r2SCAN+D3 run on (N2S3)(AsF6)2 [P1] finished: calculated least direct gap = 2.75 eV
r2SCAN run on LaCo8Si5 [I4/mcm] finished: volume = 12.5 Å³ per atom
r2SCAN+rVV10 run on WMoTe4 [Pmn21] finished: density = 8.35 g/cm³, energy above competing phases = 7 meV/atom, cohesive energy = 4.27 eV/atom, states at Fermi level = 0.17 per eV per atom
HSE06 run on β-manganese monosulfide finished: volume = 22.1 Å³ per atom [observed: volume = 21.95 Å³/atom (diffraction)]